DFT results

r2SCAN run on cubic Ca8PN4(001) surface (#216), film thickness 10.5 Å (remark: doubtful: it includes the strain energy of another functional's geometry) finished: γ_surf = 0.49 J/m²
HSE12 run on Ir2B3 (P63/mmc), (10-10) surface, 8.0 Å film (remark: doubtful: it includes the strain energy of another functional's geometry) finished: γ_surf = 1.78 J/m²
HSE06 run on wolframite-type FeVO4(001) surface (#13), film thickness 9.5 Å (remark: not the ground state) finished: highest spin magnetic moment among all atomic sites = 4.049 μB
r²SCAN+rVV10 run on hexagonal Li-Yb-Pb compound LiYbPb (#187) finished: volume = 24.2 Å³ per atom; vs observed: volume = 25.42 Å³/atom (293 K, diffraction)